rev-vdW-DF2 gives monoclinic MnSbS3 in C2/m, No. 12 a volume of 20.9 A^3/atom.
rVV10 gives trigonal Zn2SSe in P3m1, No. 156 (+1% biaxial strain in the (0001) plane) a strain-induced change in total energy of 1.744 meV per atom and an average in-plane stress (σ_xx + σ_yy)/2 (tensile > 0) of 1.301 GPa.
SevenNet-l3i5 (machine-learned potential) predicts that trigonal Ga3P2As in P3m1, No. 156 has a volume of 21.7 A^3/atom.
DFT-LDA predicts that tetragonal TiZrPb2O6 in P4/mmm, No. 123 (remark: doubtful: it includes the strain energy of another functional's geometry) has an enthalpy of formation of -2.64 eV atom⁻¹.
DFT-LDA gives monoclinic Zn5Mg3S8 in Pm, No. 6 (-2% biaxial strain in the (100) plane) a harmonic mean of the directional hole effective masses of 0.477 mₑ, a strain-induced change in total energy of 6.232 meV per atom and an average in-plane stress (σ_xx + σ_yy)/2 (tensile > 0) of -2.401 GPa.
GGA-PBE predicts that a freestanding sheet of WNbSe4 has a N(E) within ~0.2 eV of E_F of 0.588 states/eV per atom.
revPBE predicts that orthorhombic Sn8CuPd in C222, No. 21 has a theoretical E_g of 0.00 eV.
r²SCAN+rVV10 predicts that trigonal Ge2SbAuTe5 in P3m1, No. 156 (-1% biaxial strain in the (0001) plane) has a N(E) within ~0.2 eV of E_F of 0.574 states/eV per atom.
revPBE predicts that HfW2TiO8 in Cmm2 (-1.5% biaxial strain in the (001) plane) has a theoretical E_g of 0.00 eV.
DFT-LDA gives cubic ZrBaO3 in Pm-3m, No. 221 (+2.4% uniaxial strain along [111]) an electron band mass of 0.47 mₑ.
revPBE predicts that tetragonal CrCuSr2O4 in P4/mmm, No. 123 (remark: not the ground state) has a net magnetic moment μ of 0.47 μB/atom.
r2SCAN meta-GGA predicts that tetragonal ZrTiCN in P4/mmm, No. 123 (+3% uniaxial strain along [100], other dimensions held) (remark: without LO-TO splitting) has a maximum zone-center phonon frequency (no LO-TO splitting) of 575 cm⁻¹.
r²SCAN+D3(BJ) gives rhombohedral Ga2SeS in R3m, No. 160 (+2.25% shear strain between [1-100] and [0001]) a theoretical min. direct gap of 1.751 eV.
GGA-PBE predicts that cubic CsCl in Pm-3m, No. 221 has a volume of 37.0 A^3/atom. When it is measured, the volume is 34.84 Å³/atom (diffraction).
PET-MAD-S 1.6+D3(BJ) (machine-learned potential) predicts that hexagonal InS in P-6m2, No. 187 (+3% biaxial strain in the (0001) plane, other dimensions held) has a strain-induced change in total energy of 15.82 meV per atom and an average in-plane stress (σ_xx + σ_yy)/2 (tensile > 0) of 2.922 GPa.
SevenNet-0 (machine-learned potential) gives orthorhombic Ni3PtGe4 in Pmc21, No. 26 a lowest Γ-point phonon frequency excluding acoustic modes (imaginary reported as negative) of 46.65 cm⁻¹.
GGA-PBEsol predicts that hexagonal Al6Ni4HfBa in P6/mmm, No. 191 (-3% uniaxial strain along [1-100], other dimensions held) has a N(E) within ~0.4 eV of E_F of 0.551 states/eV per atom, a strain-induced change in total energy of 7.705 meV per atom and an applied uniaxial stress (σ > 0 for tension) of -5.600 GPa.
HSE06@PBE gives a freestanding sheet of Mo3SSe3Te2 (+1% biaxial strain in its plane) a theoretical E_g of 1.85 eV.
MACE-MPA-0 (machine-learned potential) predicts that a freestanding sheet of Ge2PBr (+1% biaxial strain in its plane) has a lowest Γ-point phonon frequency excluding acoustic modes (imaginary reported as negative) of -45.13 cm⁻¹.
RPBE predicts that anti-NiAs-type NbN has a N(E) within ~0.2 eV of E_F of 0.215 states/eV per atom.
AM05 gives tetragonal SnGeTe2 in P4/mmm, No. 123 (+1% biaxial strain in the (001) plane) a volume of 29.2 A^3/atom.
PET-OMat-S (machine-learned potential) gives rhombohedral WSnLi2O6 in R3, No. 146 a bulk modulus of 129 GPa.
LDA+SOC predicts that HfPtTe4 in P2/m has a N(E) within ~0.2 eV of E_F of 0.468 states/eV per atom.
PET-OMat-S+D3(BJ) (machine-learned potential) predicts that B3 AlP (+3.6% uniaxial strain along [110]) (remark: without LO-TO splitting) has a maximum zone-center phonon frequency (no LO-TO splitting) of 440 cm⁻¹. Experiment gives unstrained AlP (F-43m) a zone-centre TO phonon of 54.6 meV (300 K).